Computed values

formula	symmetry	case	theory	remark	result	measured
FePS3	-	2D slab	HSEsol	-	theoretical largest spacing between adjacent energy levels near the Fermi level 2.411 eV; theoretical electronic gap between occupied and empty levels 2.411 eV	-
Li2SnN2	P-3m1	point defect V(Li)⁰, 45-atom cell, from the pure elements	MACE-MPA-0 (machine-learned potential)	-	defect formation enthalpy ΔH_f 1.16 eV	-
MgHgZnTe3	P3m1	neutral Mg-on-Zn antisite, 24-atom cell, from the pure elements	GGA-PBEsol	-	defect formation enthalpy ΔH_f -0.92 eV	-
HfZr2SiO8	I-4	point defect Al(Si), 1 in 4	GGA-PBEsol	-	a 4.956 Å; c lattice constant 10.35 Å; mean dopant-site bond length (CN = 4) 1.798 Å; volume change per atom 0.394 %	-
WGeSi	-	(100) film, about 8 Å thick, with Pd for the outermost Ge	GGA-PBE	-	work function φ 4.60 eV	-
SnSi5C6	P3m1	point defect V(Si)⁰ (site 3 of 5), 48-atom cell, from the pure elements	GGA-PBEsol	-	defect formation enthalpy ΔH_f 7.13 eV	-
InC (0001) surface	P63/mmc	12.5 Å film	WC	-	surface energy γ 0.48 J/m2	-
Ge4TeSe3	R3m	-	GGA-PBE	-	compression modulus 34 GPa	Ge4TeSe3 (alloy, P63mc): bulk modulus 20 GPa (synchrotron powder XRD in a diamond anvil cell)
WMoTe4	Pmma	2D slab, 1 layer	rSCAN	doubtful: it includes the strain energy of another functional's geometry	E_form -0.20 eV per atom	-
Pb2SnS3	P21/m	(010) surface, 8.4 Å film	GGA-PBE	-	ionization potential (IP) 4.62 eV	-
Ag2LiCl2Br	P3m1	neutral Li vacancy, 24-atom cell	GGA-PBEsol	-	average outward relaxation of the first-neighbor shell around the defect 0.099 Å; largest displacement of a host atom 0.124 Å	-
MoAl12 (001) surface	Im-3	7.6 Å film	GGA-PBE	-	work function φ 4.07 eV	-
Pb2SSe (11-20) surface	R-3m	4.3 Å film	PET-OMat-S (machine-learned potential)	-	surface energy γ 0.18 J/m2	-
WZ InP	-	-	DFT-LDA	-	a 4.116 Å; c lattice constant 6.757 Å	InP (P63mc): a = 4.142, c = 6.801 Å (nanostructure, X-ray diffraction)
Sn3SeTe2	C2/m	-	DFT-LDA	-	V/N 28.8 Å³/atom	-
MgZrN2 (11-20) surface	R-3m	8.0 Å film	GGA-PBE	-	average nearest-neighbor distance 2.150 Å; slab thickness between the outermost nuclei 6.306 Å; shortest interatomic distance d_min 2.101 Å	-
L21 NbNi2Al	-	-	r²SCAN	-	a 5.945 Å; theoretical density 7.502 g/cc; average nearest-neighbor distance 2.574 Å; shortest interatomic distance d_min 2.574 Å	a = 5.976 Å (experimental value quoted from da Rocha et al.)
InAlN2	I-42d	-	DFT-LDA	-	a 4.665 Å; c lattice constant 9.144 Å	-
rock-salt YAs	Fm-3m	(001) surface, 17.5 Å film	r²SCAN	-	mean density of states in a window of roughly ±0.2 eV centred on E_F 0.053 states/eV per atom	-
TiCrC2 (10-10) surface	R-3m	3.4 Å film	GGA-PBEsol	doubtful	work function φ 3.96 eV	-
MgS	P63mc	(10-10) surface, 3.5 Å film	GGA-PBE	-	theoretical smallest valence-to-conduction band gap at the same k-point 1.151 eV	-
Ru	-	slab model of the (0001) surface, about 13 Å thick, with Pd for the outermost Ru	GGA-PBEsol	-	average nearest-neighbor distance 2.623 Å; vertical height h between the lowest and highest atoms 10.71 Å; minimum distance d_min from a substitution site to any atom in the rest of the slab 2.712 Å	-
SnGeSeO3	-	2D slab	GGA-PBE	-	ionization potential (IP) 6.71 eV	-
In2GaAs3 (100) surface	Imm2	8.4 Å film	GGA-PBEsol	-	surface energy γ 0.56 J/m2	-
wurtzite BeO (10-10) surface	-	14.0 Å film	GGA-PBEsol	-	ionization potential (IP) 7.12 eV	-
Sr2TiNbO6	P4/mmm	Hf substituting for Ti, 1 in 4	r²SCAN	doubtful: the cell's symmetry or starting geometry may have kept it from a lower structure	mean dopant-site bond length (CN = 6) 2.049 Å	-
SrGa2H2 (11-20) surface	P-3m1	4.4 Å film	WC	-	theoretical VBM–CBM gap 0.31 eV	-
Hf3ZrSe8	P2/m	-	GGA-PBE	doubtful: it includes the strain energy of another functional's geometry	E_form -1.33 eV per atom	-
Si2CGe	R3m	(11-20) surface, 5.3 Å film	GGA-PBE	-	surface energy γ 1.18 J/m2	-
WAl12	Im-3	-	GGA-PBEsol	-	V/N 16.5 Å³/atom	-
ZrTi2H3	Ama2	point defect V(Ti)⁰ (site 1 of 2), 24-atom cell, from the pure elements	DFT-LDA	doubtful: it includes the strain energy of another functional's geometry	defect formation enthalpy ΔH_f 2.82 eV	-
Na3LiI4 (10-10) surface	R-3m	5.2 Å film	GGA-PBE	-	average nearest-neighbor distance 2.963 Å; slab thickness between the outermost nuclei 4.139 Å; shortest interatomic distance d_min 2.680 Å	-